Calculated properties

DFT-PBEsol predicts that CoPdGeSi (Pm) has a computed bandgap energy of 0.00 eV.
DFT-PBE predicts that hexagonal GaNi4V (P63mc, No. 186) has a V/N of 12.0 Å^3/atom.
DFT-PBEsol gives cubic Cd2O6SiZr (Fm-3m, No. 225) a ρ_calc of 6.607 g cm⁻³, an average nearest-neighbor distance ⟨d_NN⟩ of 1.981 Å, a cell length a of 7.620 Å and an avg. NN distance at the Zr site (6 neighbors) of 2.042 Å.
DFT-PBE predicts that trigonal Al7Co4Rh3 (P3m1, No. 156) has a magnetization M of 0.31 μ_B/atom.
DFT-PBEsol gives LiMg6GaO8 (P4/mmm) (remark: doubtful: it includes the strain energy of another functional's geometry) a formation energy of -2.55 eV atom⁻¹.
DFT-PBEsol gives tetragonal O4TiV (I41md, No. 109) (+0.75% biaxial strain in the (001) plane) a strain perpendicular to the (001) plane of -0.561 %.
rSCAN gives hexagonal SiTi (P63/mmc, No. 194) (remark: doubtful) a mean density of states in a window of roughly ±0.2 eV centred on E_F of 0.434 states/eV per atom.
DFT-PBEsol predicts that monoclinic BiCuMn2Se4 (Cm, No. 8) has a V/N of 23.9 Å^3/atom.
DFT-PBE gives tetragonal CuO (P42/mmc, No. 131) (+2.4% uniaxial strain along [001], other dimensions held) a lowest zone-centre optic mode frequency (negative when imaginary) of 173.0 cm^-1.
MACE-MPA-0 (machine-learned potential) gives cubic Ag3Fe (Fm-3m, No. 225) a formation energy of 0.35 eV atom⁻¹.
DFT-PBE predicts that tetragonal HfPtRuSi2 (I-4m2, No. 119) has a lowest zone-centre optic mode frequency (negative when imaginary) of 77.19 cm^-1.
DFT-PBEsol predicts that InGa6P2Sb5 (R3m) has a V/N of 26.9 Å^3/atom.
PET-OMat-S (machine-learned potential) gives HfZr2TiSi4 (Pm) (+3% biaxial strain in the (001) plane) a V/N of 17.6 Å^3/atom.
B3LYP predicts that cubic CCa3Te (Pm-3m, No. 221) has a computed bandgap energy of 0.46 eV.
DFT-PBEsol gives tetragonal MoO6Re (P4/mmm, No. 123) (+2% biaxial strain in the (001) plane, other dimensions held) a mean density of states in a window of roughly ±0.2 eV centred on E_F of 0.166 states/eV per atom, a strain energy E_s of 20.43 meV per atom and a mean in-plane normal stress in the tension-positive convention of 11.91 GPa.
DFT-r2SCAN predicts that L10 FeNi (P4/mmm, No. 123) (-3% biaxial strain in the (001) plane) has a V/N of 10.8 Å^3/atom. When unstrained FeNi (P4/mmm) is measured, the volume is 11.49 Å³/atom (diffraction).
DFT-PBEsol predicts that PbGa2Te4 (I-4m2) (at 3 GPa) has a V/N of 27.7 Å^3/atom.
CHGNet 0.3.0 (machine-learned potential) gives cubic AgAlNi2 (F-43m, No. 216) (at 12 GPa) a V/N of 12.3 Å^3/atom.
PET-MAD-S 1.6 (machine-learned potential) gives tetragonal ordered Ga0.8Al0.2Sb (I-4m2, No. 119) a bulk modulus K of 49 GPa.
DFT-PBE gives CaPbSn2O6 (Pmm2) (remark: doubtful) a computed E_g (direct) of 1.958 eV.
PET-MAD-S 1.6+D3(BJ) (machine-learned potential) gives monoclinic HfPtS4 (P2/m, No. 10) a formation energy of -1.12 eV atom⁻¹.
r2SCAN+rVV10 gives tetragonal AgBiSe2 (P4/mmm, No. 123) a mean density of states in a window of roughly ±0.2 eV centred on E_F of 0.233 states/eV per atom.
HSE06@PBE gives a sheet of BiSb3Se3Te3 (-1.2% biaxial strain in its plane) (remark: doubtful) a conduction band minimum below the vacuum level of 3.85 eV.
DFT-PBE gives Sc3Ta3Cd2 (P-4m2) a formation energy of 0.13 eV atom⁻¹.
DFT-PBEsol predicts that trigonal S3Se3Sn2Ta (P3m1, No. 156) (at 0.5 GPa) has a mean density of states in a window of roughly ±0.2 eV centred on E_F of 0.250 states/eV per atom.
DFT-PBEsol predicts that monoclinic Nb2ReTi (P2/m, No. 10) has a cell length a of 2.807 Å, a unit-cell edge length b of 4.516 Å, a cell length c of 5.218 Å, a ρ_calc of 10.77 g cm⁻³, an average nearest-neighbor distance ⟨d_NN⟩ of 2.695 Å and a lattice angle β of the conventional cell of 101.8 degrees.
DFT-PBE predicts that rhombohedral AlInO3 (R32, No. 155) has a computed E_g (direct) of 2.590 eV.
PET-MAD-S 1.6 (machine-learned potential) gives hexagonal CdSe (+0.8% biaxial strain in the (0001) plane) (remark: without LO-TO splitting) a highest optical phonon frequency at Γ of 182 cm^-1.
DFT-PBE gives LiNbS3 (R3c) (+1.5% biaxial strain in the (0001) plane, other dimensions held) a computed bandgap energy of 0.89 eV.
DFT-PBE predicts that tetragonal BrClF2Pb2 (P4mm, No. 99) (+1.5% uniaxial strain along [100]) (remark: without LO-TO splitting) has a highest optical phonon frequency at Γ of 265 cm^-1.
SevenNet-l3i5 (machine-learned potential) gives TaWMo2C4 (P-6m2) a V/N of 12.5 Å^3/atom.
DFT-r2SCAN predicts that LiO (P42/mmc) (on the lattice of AgO) has a mean density of states in a window of roughly ±0.2 eV centred on E_F of 1.248 states/eV per atom and a mean Fermi speed of 2.197 10⁵ m/s.